{"formula": "VNaF4", "sg": "P2_1/c, No. 14", "xc": "r²SCAN+U", "volume per atom [Å3/atom]": 13}
{"formula": "Au10LaBa", "sg": "Pmmm, No. 47", "xc": "r²SCAN", "volume per atom [Å3/atom]": 22}
{"formula": "AcHI", "sg": "R-3m, No. 166", "xc": "r²SCAN+rVV10", "volume per atom [Å3/atom]": 30}
{"formula": "MgSr3", "sg": "P4/mmm, No. 123", "xc": "r²SCAN", "volume per atom [Å3/atom]": 47}
{"formula": "PuLi4O5", "sg": "I4/m, No. 87", "xc": "r²SCAN", "volume per atom [Å3/atom]": 10}
{"formula": "Ca7H12At2", "sg": "P-6", "xc": "r²SCAN", "volume per atom [Å3/atom]": 15}
{"formula": "Ga4Au4Mg5", "sg": "I4/m, No. 87", "xc": "r²SCAN", "volume per atom [Å3/atom]": 19}
{"formula": "Sr3CaZn4", "sg": "P4/mmm", "xc": "r²SCAN", "volume per atom [Å3/atom]": 28}
{"formula": "GaCoMg2Sr", "sg": "P4/mmm, No. 123", "xc": "r²SCAN", "volume per atom [Å3/atom]": 22}
{"formula": "URb2S4", "sg": "I4/mmm, No. 139", "xc": "r²SCAN+rVV10", "volume per atom [Å3/atom]": 31}
{"formula": "C9H8BrNO2", "sg": "P-1, No. 2", "xc": "r²SCAN+rVV10", "volume per atom [Å3/atom]": 10, "lab value": "volume = 11.08 Å³/atom (296 K, diffraction)"}
{"formula": "CuRh4", "sg": "I4/m, No. 87", "xc": "r²SCAN", "volume per atom [Å3/atom]": 13}
{"formula": "BaAgAu4Sn2", "sg": "R-3m", "xc": "r²SCAN", "volume per atom [Å3/atom]": 24}
{"formula": "Pt2Rh3Fe3", "sg": "Pmmm, No. 47", "xc": "r²SCAN", "volume per atom [Å3/atom]": 14}
{"formula": "C19H15ClN2O", "sg": "P-1, No. 2", "xc": "r²SCAN+rVV10", "volume per atom [Å3/atom]": 10}
{"formula": "Mo5Ta4Zr", "sg": "P4/mmm, No. 123", "xc": "r²SCAN", "volume per atom [Å3/atom]": 17}
{"formula": "ordered HfAs0.75P0.25", "sg": "P-3m1, No. 164", "xc": "r²SCAN", "volume per atom [Å3/atom]": 19}
{"formula": "Ni3FeLa2As4", "sg": "P-4m2, No. 115", "xc": "r²SCAN", "volume per atom [Å3/atom]": 17}
{"formula": "Ga4Pd2Ba3", "sg": "P-6m2, No. 187", "xc": "r²SCAN", "volume per atom [Å3/atom]": 28}
{"formula": "NpLiCl5", "sg": "C2/c, No. 15", "xc": "r²SCAN+rVV10", "volume per atom [Å3/atom]": 29}
{"formula": "ZnLa4C", "sg": "C2/c, No. 15", "xc": "r²SCAN", "volume per atom [Å3/atom]": 30}
{"formula": "Mg5In4Ga", "sg": "P4/mmm", "xc": "r²SCAN", "volume per atom [Å3/atom]": 22}
{"formula": "InZnPt", "sg": "F-43m, No. 216", "xc": "r²SCAN", "volume per atom [Å3/atom]": 20}
{"formula": "TiU2Se6", "sg": "C2/m, No. 12", "xc": "r²SCAN+rVV10", "volume per atom [Å3/atom]": 28}